Computed values

When TiMnPt2Si2 (space group Pmn21) is calculated with r²SCAN, the largest atomic moment is 3.79 μB, the magnetisation is 0.43 T, the size of the spin polarisation at Fermi level is 22 % and the lead of parallel spins over the best other order is 16 meV per magnetic atom.
When Ti3Li2Sb3 (space group P63/mcm) is calculated with r²SCAN, the volume is 19 Å³ per atom.
When GeIr2Te3 (space group P21) is calculated with r2SCAN+rVV10, the bulk modulus is 142 GPa.
When strontium tellurite (space group Pnnm) is calculated with r2SCANh, the volume is 20 Å³ per atom. Experimentally, SrTeO3 (C2) has a volume of 17.89 Å³/atom (295 K, diffraction).
When LaO3 (space group C2/m) is calculated with r²SCAN, the electronic permittivity is 8.20.
We ran r²SCAN on barium selenite (space group Cc) and found that its electronic permittivity is 3.48, its lowest optical vibration at Γ is 72 cm⁻¹, its highest vibration at Γ, with the longitudinal shift is 796 cm⁻¹ and its mean frequency of the polar vibrations is 111 cm⁻¹.
We ran r2SCAN with the gap of HSE06, with independent particles on In5Lu5Te8Se2 (space group R-3m) and found that its film's extinction coefficient k at 365 nm is 2.49 and its film's refractive index n at 365 nm is 4.06.
When rhombohedral LaOF (space group R-3m) is calculated with r²SCAN, the net moment is 0.0 μB per atom.
We ran r²SCAN on the Ir4GeSi3 (11-1) surface (space group Pm) and found that its surface energy is 1.9 J/m².
When AlGaN2 (space group Pmc21) is calculated with r²SCAN, the volume is 11 Å³ per atom.
We ran r²SCAN on the Ir4OsNiLi2 (100) surface (space group Pmm2) (nonmagnetic calculation) and found that its work function is 3.8 eV.
We ran phonons alone in r2SCAN, at 300 K on HfTm4N5 (space group I4/m) and found that its mean free path of electrons at 300 K in r2SCAN is 13.9 nm.
We ran r²SCAN on Ba2SiSb4 (space group I-42d) (temperature: 300) and found that its lattice thermal conductivity in its best direction at 300 K by the Boltzmann equation in r2SCAN is 0.55 W/(m K), its mean lattice thermal conductivity with one isotope of each element at 300 K by the Boltzmann equation in r2SCAN is 0.55 W/(m K), its share of the heat-carrying phonons' scattering that is by four-phonon collisions at 300 K by the Boltzmann equation in r2SCAN is 9.4 %, its free path beyond which half of the heat is carried at 300 K by the Boltzmann equation in r2SCAN is 13.5 nm, its lattice thermal conductivity along a at 300 K by the Boltzmann equation in r2SCAN is 0.54 W/(m K) and its lattice thermal conductivity along b at 300 K by the Boltzmann equation in r2SCAN is 0.54 W/(m K).
When Bi2TeS2 (space group R3m) is calculated with AMSET without the carriers' screening of phonons (r2SCAN's bands fitted to HSE06's, with spin-orbit coupling), the share of polar phonons in the pure crystal's scattering of holes at 600 K is 92 %, the ratio of the best axis's peak power factor with holes at 600 K by AMSET to the worst axis's at that doping is 1.6, the peak power factor with holes at 600 K by AMSET along the best axis is 12.4 μW/(cm K²), the conductivity with 10¹⁹ holes per cm³ at 600 K by AMSET is 17 S/cm and the mobility with 10¹⁹ holes per cm³ at 600 K by AMSET is 10 cm²/(V s).
When Na3GaVO4 (space group P3m1) is calculated with r²SCAN, the net moment is 0.0 μB per atom.
We ran Boltzmann equation in PET-MAD, on a structure that the potential relaxed and DFT didn't on Cd2GeS4 (space group Pnma) (temperature: 300) and found that its mean lattice thermal conductivity at 300 K by the Boltzmann equation in a learned potential is 1.13 W/(m K), its lattice thermal conductivity in its best direction at 300 K by the Boltzmann equation in a learned potential is 1.51 W/(m K), its lattice thermal conductivity in its worst direction at 300 K by the Boltzmann equation in a learned potential is 0.79 W/(m K), its ratio of the best direction's lattice thermal conductivity to the worst's at 300 K by the Boltzmann equation in a learned potential is 1.92, its mean lattice thermal conductivity with one isotope of each element at 300 K by the Boltzmann equation in a learned potential is 1.14 W/(m K) and its mean width of the phonons, as a share of their frequency, at 300 K by the Boltzmann equation in a learned potential is 4.81 %.
When K6NaMg7H8F13 (space group Pmm2) is calculated with r²SCAN, the theoretical band gap is 4.5 eV.
When MoZrGe (space group Cmce) is calculated with isotropic Eliashberg theory in PBEsol, the superconducting temperature by isotropic Eliashberg theory is 2.8 K.
We ran r²SCAN on MgCu5Ge2O8 (space group C2/m) (temperature: 300) and found that its share of the heat-carrying phonons' scattering that is by four-phonon collisions at 300 K by the Boltzmann equation in r2SCAN is 10.0 % and its free path beyond which half of the heat is carried at 300 K by the Boltzmann equation in r2SCAN is 87.5 nm.
We ran r2SCAN+rVV10 on nitrosonium hexafluorophosphate (space group R3) and found that its energy of formation is -2.1 eV per atom.
When UHg3O6 (space group R-3) is calculated with r²SCAN, the shear modulus is 17 GPa and the Young's modulus is 45 GPa.
When HoLiS2 (space group P-421m) is calculated with r2SCAN+rVV10, the energy of formation is -2.1 eV per atom.
When TiHfN2 (space group P63/mmc) is calculated with PBEsol, the density is 10.21 g/cm³, the energy above competing phases is 51 meV/atom and the states at Fermi level is 0.29 per eV per atom.
We ran HSEsol on ScAu2TlCl6 (space group C2/m) and found that its theoretical least direct gap is 4.36 eV, its theoretical band gap with spin-orbit coupling is 4.05 eV, its density is 4.45 g/cm³ and its energy above competing phases is 77 meV/atom.
When AlGaBaO4 (space group P21) is calculated with r²SCAN, the density is 4.60 g/cm³, the energy above competing phases is 10 meV/atom and the cohesive energy is 5.69 eV/atom.
When AlBa2SbTe5 (space group Pnma) is calculated with derived from perturbation theory for the dielectric response (r2SCAN), the largest principal refractive index is 2.92 and the mean Born charge of Sb is 2.95 e.
We ran r2SCAN+rVV10 on silver diphosphide (space group P21/c) (temperature: 300) and found that its lattice thermal conductivity along c at 300 K by the Boltzmann equation in r2SCAN is 1.70 W/(m K). Experiment gives it a thermal conductivity of 1.2 W/(m K) (polycrystal, 295 K, less the electrons' part, lattice part of the measured thermal conductivity).
When CdI (space group P63/mmc) is calculated with HSE06+D3, the theoretical least direct gap is 2.64 eV, the density is 5.58 g/cm³ and the energy above competing phases is 87 meV/atom.
When TaTi3Sr4O12 (space group Im-3m) is calculated with r²SCAN, the bulk modulus is 188 GPa.
We ran r2SCAN, at 300 K with vibrations on MnAg4 (space group I4/m) and found that its volume at 300 K with vibrations by r2SCAN is 17.24 Å³ per atom.
We ran r2SCAN, averaged at 300 K, over all directions on Al2Ca3Ge3O12 (space group C2) and found that its mean hole mass is 6.53 mₑ.
We ran r²SCAN on Zn3FeTi4O12 (space group R3) and found that its energy of formation is -2.6 eV per atom.